Simulation summary

[PET-OMat-S (machine-learned potential)] tetragonal Fe1 Mo1 V2 in P4/mmm, Fe-site Ni (Ni_Fe), substituted fraction x = 1/8: substitution energy = 0.2 eV
[r2SCAN+D3(BJ)-ATM] monoclinic Sn1 Te5 (100) in P2/m, 5.5 Å thin film: surface energy = 0.3 J/m²
[DFT (LDA)] Ag1 Al1 Zr1, slab model of the (100) surface, with a thickness of about 11 Å: density of states within about 0.2 eV of the Fermi level = 0.781 states/eV per atom
[vdW-DF3-opt1] monoclinic Al2 Co1 Si2 (010) in C2/m, 7.3 Å thin film: density of states within about 0.2 eV of the Fermi level = 0.325 states/eV per atom
[DFT-PBEsol] orthorhombic Al5 Ga1 N6 in Amm2, neutral Al vacancy (V_Al) (site 3 of 5), cell size N_atoms = 48 (remark: doubtful: the moment doesn't fit the electron count, so bands are partly filled on this k-mesh): net spin moment of the cell = 2.338 μB, largest spin moment on one atom = 0.293 μB
[OFR2] trigonal C6 Hf3 Nb1 Ta2 in P3m1, Hf-site Zr (Zr_Hf) (site 2 of 3), substituted fraction x = 1/9: density of states within about 0.4 eV of the Fermi level = 0.255 states/eV per atom
[DFT-r2SCAN] tetragonal Cu2 Li1 Sb1 Se4 in I-42m, Sb-site Pb (Pb_Sb), substituted fraction x = 1/4: substitution energy = -0.1 eV
[DFT-r2SCAN] D019 WIr3, W-site Sn (Sn_W), substituted fraction x = 1/6: lattice constant a = 5.523 Å, lattice constant c = 4.419 Å, mean distance from the doped site to its 12 nearest neighbours = 2.791 Å, change in volume per atom = 1.068 %
[r2SCAN+D3(BJ)] monoclinic Al7 Cu5 Zr1 in C2, neutral Al on the Cu site (Al_Cu) (next to 6 Al and 4 Cu), cell size N_atoms = 26: density of states within about 0.4 eV of the Fermi level = 0.258 states/eV per atom
[SevenNet-0 (machine-learned potential)] rhombohedral Ni2 Pd1 Pt1 (11-20) in R3m, 5.3 Å thin film: surface energy = 1.9 J/m²
[DFT-HSE06] monoclinic Bi2 Ge1 Se4 in Cm: calculated band gap = 0.5 eV
[r2SCAN+D3(BJ)] trigonal rubidium hexafluorogermanate: volume = 15 Å³ per atom [measured: volume = 15.61 Å³/atom (diffraction)]
[DFT (LDA)] tetragonal Co4 Cu2 Ni1 Pd1 in P4/mmm: net moment = 0.9 μB per atom
[DFT-PBEsol] HfZr2Co3 in P-3m1 (remark: doubtful: the cells may be in different spin or electronic states, so their differences needn't come from the stated change): largest spin moment on one atom = 0.694 μB
[DFT-PBEsol] cubic potassium fluorosilicate in Fm-3m: energy of formation = -3.2 eV per atom [measured: formation enthalpy = -2956 kJ/mol (298 K)]
[DFT-r2SCAN] GaAlBAs3 in Imm2, (100) surface, 11.3 Å film: electron affinity = 4.7 eV
[DFT-HSE06] hexagonal Cr1 Sc6 Te2 in P-62m, Te-site Se (Se_Te), substituted fraction x = 1/6: density of states within about 0.4 eV of the Fermi level = 0.548 states/eV per atom
[MACE-MPA-0 (machine-learned potential)] monoclinic Al1 Ga2 In1 P1 Sb3 in Pm: shear modulus (Hill average) = 23.95 GPa, Young's modulus (Hill average) = 61.83 GPa, highest zone-centre vibration of the computed cell = 369.9 cm⁻¹, energy of mixing from In2Ga2PSb3 and Al2Ga2PSb3 in the Amm2 structure = 7.749 meV/atom, Poisson's ratio (Hill average) = 0.291, Vickers hardness (empirical estimate) = 3.617 GPa
[PET-OMat-S (machine-learned potential)] tetragonal Mo2 Ni1 Ru1 (100) in I4/mmm, 7.6 Å thin film: surface energy = 2.8 J/m²
[PET-OMAD-S (machine-learned potential)] tetragonal Au1 C2 K1 in P4/mmm: energy of formation = 0.3 eV per atom
[PBEsol+SOC] RhNi4 in I4/m, (110) surface, 4.0 Å film: density of states within about 0.2 eV of the Fermi level = 2.082 states/eV per atom, largest spin moment on one atom = 0.823 μB, largest orbital moment on one atom, in size = 0.079 μB
[DFT-r2SCAN] monoclinic Mg1 Se2 Te1 Zn2 (010) in Cm, 8.3 Å thin film: calculated smallest direct gap = 2.683 eV
[DFT-r2SCAN] monoclinic Os1 Ru1 Te4 in P2/m: lattice constant a = 5.328 Å, lattice constant b = 4.056 Å, lattice constant c = 6.439 Å
[DFT-r2SCAN] orthorhombic Al1 Li1 Ni1 Sc1 in Imm2: lattice constant a = 4.348 Å, lattice constant b = 4.352 Å, lattice constant c = 6.151 Å, density = 3.926 g/cm³, mean distance to the nearest neighbour = 2.662 Å, mean distance from Li to its 8 nearest neighbours = 2.663 Å